r2SCAN predicts that zinc selenide has a volume of 22.7 Å³/atom. As measured, ZnSe (F-43m) has a volume of 22.76 Å³/atom (diffraction).